crystal; space group; system; functional; remark; result; experiment
PbMnC₂O₆; No. 166; -; optB88-vdW; -; largest local magnetic moment (spin contribution) 4.483 μB; -
GdTiO3; P63/mmc; -; PBEsol; -; "density ρ 6.542 g/cm3; avg. NN distance r_NN 2.030 Å; a 3.536 Å; length of lattice vector c 11.87 Å; mean distance d_avg of the 5 nearest atoms from the Ti site 2.002 Å"; -
C₆H₄ClN₃; No. 2; external pressure of 1.5 GPa; r²SCAN+D3(BJ); -; cell volume per atom 9.6 Å³ per atom; C6H4ClN3 (P-1) at ambient pressure: volume 10.63 Å³/atom (100 K, diffraction)
Nb2Co3Cu; R-3m; -; SevenNet-0 (machine-learned potential); without LO-TO splitting; ω_max(Γ) 324 1/cm; -
Ge₅CdSe₄Te₂; No. 25; -; PET-OMAD-S (machine-learned potential); -; minimum optical phonon frequency ω_min at the Γ point (imaginary modes negative) -116.2 1/cm; -
Ti₂Se₃; No. 11; -; r2SCAN; -; enthalpy of formation -1.36 eV atom⁻¹; -
Ti₂NbSn; No. 131; -; r2SCAN; -; "density ρ 6.969 g/cm3; avg. NN distance r_NN 2.701 Å; a 5.307 Å; length of lattice vector c 5.199 Å; mean distance d_avg of the 14 nearest atoms from the Nb site 3.068 Å"; -
C₂N₄O₄Se₃; No. 15; cell parameters taken from C₂N₄O₄S₃; HSE06+D3; -; "avg. NN distance r_NN 1.435 Å; mean distance d_avg of the 2 nearest atoms from the Se site 1.768 Å"; -